We ran PBEsol on Ga2GeTe in I-42d (+2% biaxial strain in the (001) plane) and found that its average volume per atom is 26.8 Å³ per atom.
When Ta<sub>2</sub>Nb<sub>3</sub>CN<sub>4</sub> in P3m1 is calculated with MACE-MPA-0 (machine-learned potential), the average volume per atom is 11.0 Å³ per atom.
When CoNi<sub>3</sub>Mn<sub>4</sub> in Im-3m is calculated with PET-OMat-S (machine-learned potential), the average volume per atom is 12.2 Å³ per atom.
When NiO in R-3m (-1% uniaxial strain along [1-100]) is calculated with PBEsol, the average volume per atom is 8.7 Å³ per atom. When unstrained NiO (Fm-3m) is measured, the volume is 9.08 Å³/atom (diffraction).
When SnSi<sub>7</sub> in I-42m is calculated with PET-OMat-S (machine-learned potential), the average volume per atom is 22.0 Å³ per atom.
We ran BEEF-vdW on Al<sub>2</sub>BiAsTe<sub>4</sub> in P2/m and found that its average volume per atom is 28.5 Å³ per atom.
When KCoS<sub>2</sub> in R3m is calculated with mBEEF, the average volume per atom is 18.6 Å³ per atom.
When GaAl2P3 in P3m1 (+2% uniaxial strain along [0001]) is calculated with rSCAN, the average volume per atom is 20.8 Å³ per atom.
We ran PET-OMat-S (machine-learned potential) on Sr<sub>4</sub>CdHgAs<sub>4</sub> in Cm and found that its average volume per atom is 29.6 Å³ per atom.
When Ca2ScNbO6 in R-3 is calculated with SevenNet-l3i5 (machine-learned potential), the average volume per atom is 12.8 Å³ per atom.
When MgAg2Te2 in P-3m1 is calculated with AM05, the average volume per atom is 24.9 Å³ per atom.
When TiPdGe in P-62m is calculated with AM05, the average volume per atom is 15.2 Å³ per atom. As measured, it has a volume of 15.52 Å³/atom (293 K, diffraction).